{"compound": "delta′-NbN", "space_group": "P63/mmc", "system": "at p = 10 GPa", "method": "GGA-PBEsol", "DOS within ~0.2 eV of EF [states/eV per atom]": 0.194, "mean Fermi speed [10⁵ m/s]": 4.964}
{"compound": "MoSiC2", "space_group": "P3m1", "system": "-1.5% [0001] uniaxial strain", "method": "SCAN", "DOS within ~0.2 eV of EF [states/eV per atom]": 0.302, "mean Fermi speed [10⁵ m/s]": 3.478}
{"compound": "HfZrTiN3", "space_group": "P3m1", "method": "vdW-DF2", "remark": "doubtful: the k-mesh, or the interpolation on it, may be too coarse", "DOS within ~0.2 eV of EF [states/eV per atom]": 0.348}
{"compound": "GdPtBi", "space_group": "P42/mmc", "method": "GGA-PBEsol", "remark": "doubtful", "DOS within ~0.2 eV of EF [states/eV per atom]": 0.841, "spin polarisation of the electronic states near the Fermi level [%]": -33.92}
{"compound": "CoNiGeSi", "space_group": "Pmm2", "system": "+2.4% (010) biaxial strain", "method": "r²SCAN", "DOS within ~0.2 eV of EF [states/eV per atom]": 0.566, "mean Fermi speed [10⁵ m/s]": 2.920}
{"compound": "NbMoCo6", "space_group": "P-6m2", "system": "-2.25% [0001] uniaxial strain", "method": "r²SCAN", "remark": "doubtful", "DOS within ~0.2 eV of EF [states/eV per atom]": 0.508, "spin polarisation of the electronic states near the Fermi level [%]": -39.13, "max. atomic spin moment ms [Bohr magnetons]": 0.825}
{"compound": "CrTaS4", "system": "sheet", "method": "GGA-PBEsol", "remark": "not the ground state", "DOS within ~0.2 eV of EF [states/eV per atom]": 0.506, "spin polarisation of the electronic states near the Fermi level [%]": 39.05, "max. atomic spin moment ms [Bohr magnetons]": 2.434}
{"compound": "WPtS4", "space_group": "P2/m", "system": "at 6 GPa", "method": "GGA-PBE", "DOS within ~0.2 eV of EF [states/eV per atom]": 0.473}
{"compound": "ordered Sn0.125Si0.875", "space_group": "P3m1", "system": "fixed GeSi7 cell", "method": "GGA-PBEsol", "DOS within ~0.2 eV of EF [states/eV per atom]": 0.108}
{"compound": "rock-salt YSb", "space_group": "Fm-3m", "system": "at p = 4.5 GPa", "method": "GGA-PBEsol", "DOS within ~0.2 eV of EF [states/eV per atom]": 0.149, "melting point [K]": 2244, "mean Fermi speed [10⁵ m/s]": 7.904, "observed": "YSb (Fm-3m) at ambient pressure: melting point 2583 K (congruent melting)"}
{"compound": "NbWGe2Si2", "space_group": "Cm", "system": "-2% (001) biaxial strain", "method": "revPBE", "DOS within ~0.2 eV of EF [states/eV per atom]": 0.281}
{"compound": "Ta2W2CN3", "space_group": "Imm2", "system": "+1.2% [100] uniaxial strain", "method": "r²SCAN", "DOS within ~0.2 eV of EF [states/eV per atom]": 0.240, "energy relative to the unstrained structure [meV per atom]": 2.881, "axial stress under uniaxial loading (tensile positive) [GPa]": 7.284}
{"compound": "ordered Hf0.4Zr0.6C", "space_group": "R-3m", "system": "-1.5% [1-100] uniaxial strain", "method": "GGA-PBEsol", "DOS within ~0.2 eV of EF [states/eV per atom]": 0.148, "energy relative to the unstrained structure [meV per atom]": 3.833, "axial stress under uniaxial loading (tensile positive) [GPa]": -6.421}
{"compound": "LiPt2Sn", "space_group": "P63/mmc", "system": "+1.5% (0001) biaxial strain", "method": "r²SCAN", "remark": "doubtful", "DOS within ~0.2 eV of EF [states/eV per atom]": 0.357, "energy relative to the unstrained structure [meV per atom]": 5.616}
{"compound": "Li3Cd", "space_group": "Fm-3m", "system": "fixed Li3Pt cell", "method": "GGA-PBE", "DOS within ~0.2 eV of EF [states/eV per atom]": 0.383, "mean Fermi speed [10⁵ m/s]": 8.478}
{"compound": "TaTi2VSi4", "space_group": "Pmm2", "method": "revTPSS", "DOS within ~0.2 eV of EF [states/eV per atom]": 0.562}
{"compound": "W4FeNiB4", "space_group": "C2/m", "method": "WC", "DOS within ~0.2 eV of EF [states/eV per atom]": 0.385}
{"compound": "Ta3V", "space_group": "P2/m", "system": "+1.6% (001) biaxial strain", "method": "DFT-LDA", "DOS within ~0.2 eV of EF [states/eV per atom]": 1.487}
{"compound": "NbMo3C2N2", "space_group": "P3m1", "system": "+3.6% (0001) biaxial strain", "method": "GGA-PBEsol", "DOS within ~0.2 eV of EF [states/eV per atom]": 0.301}
{"compound": "CaZn2Sb2", "space_group": "P-3m1", "system": "at p = 6 GPa", "method": "GGA-PBEsol", "remark": "doubtful", "DOS within ~0.2 eV of EF [states/eV per atom]": 0.046}
{"compound": "FeB-type YPt", "space_group": "Pnma", "system": "+2.4% [001] uniaxial strain", "method": "GGA-PBEsol", "DOS within ~0.2 eV of EF [states/eV per atom]": 0.605, "energy relative to the unstrained structure [meV per atom]": 3.554, "axial stress under uniaxial loading (tensile positive) [GPa]": 2.247}
{"compound": "TaNb2CN2", "space_group": "P3m1", "method": "DFT-LDA", "DOS within ~0.2 eV of EF [states/eV per atom]": 0.409}
{"compound": "rock-salt ScN", "system": "-2.4% [110] uniaxial strain", "method": "GGA-PBEsol", "DOS within ~0.2 eV of EF [states/eV per atom]": 0.032, "energy relative to the unstrained structure [meV per atom]": 8.760, "axial stress under uniaxial loading (tensile positive) [GPa]": -10.22}
{"compound": "TaVZr2Si4", "space_group": "Pmmm", "system": "at 2.5 GPa", "method": "GGA-PBEsol", "DOS within ~0.2 eV of EF [states/eV per atom]": 0.477}
{"compound": "InCu", "space_group": "P4/mmm", "method": "WC", "DOS within ~0.2 eV of EF [states/eV per atom]": 0.357}
{"compound": "Pt2CuAl6", "space_group": "P-3m1", "system": "at p = 2 GPa", "method": "GGA-PBEsol", "DOS within ~0.2 eV of EF [states/eV per atom]": 0.336}
{"compound": "SrTaNb2O6", "space_group": "Amm2", "system": "-0.8% [001] uniaxial strain", "method": "DFT-LDA", "DOS within ~0.2 eV of EF [states/eV per atom]": 0.319, "energy relative to the unstrained structure [meV per atom]": 0.796, "axial stress under uniaxial loading (tensile positive) [GPa]": -2.301}
{"compound": "Pt3PdGe2Si2", "space_group": "Pm", "system": "+0.75% biaxial strain in the (010) plane", "method": "GGA-PBE", "DOS within ~0.2 eV of EF [states/eV per atom]": 0.271}
{"compound": "ordered Ta0.5Nb0.5Se4", "space_group": "P422", "system": "-2.25% (001) biaxial strain", "method": "GGA-PBE", "DOS within ~0.2 eV of EF [states/eV per atom]": 0.259, "energy relative to the unstrained structure [meV per atom]": 11.30, "average in-plane stress (tensile positive) [GPa]": -3.325}
{"compound": "Fe3PdPtNi", "space_group": "P3m1", "system": "fixed Fe3CoPtNi cell", "method": "GGA-PBE", "DOS within ~0.2 eV of EF [states/eV per atom]": 0.548, "spin polarisation of the electronic states near the Fermi level [%]": -23.05, "max. atomic spin moment ms [Bohr magnetons]": 2.703}
{"compound": "MoFeGa", "space_group": "I4mm", "method": "GGA-PBE", "remark": "doubtful", "DOS within ~0.2 eV of EF [states/eV per atom]": 0.745, "mean Fermi speed [10⁵ m/s]": 2.962}
{"compound": "CrSbCl", "space_group": "P3m1", "method": "r²SCAN+rVV10", "remark": "not the ground state", "DOS within ~0.2 eV of EF [states/eV per atom]": 0.481, "mean Fermi speed [10⁵ m/s]": 3.328, "spin polarisation of the electronic states near the Fermi level [%]": 58.64, "max. atomic spin moment ms [Bohr magnetons]": 3.670}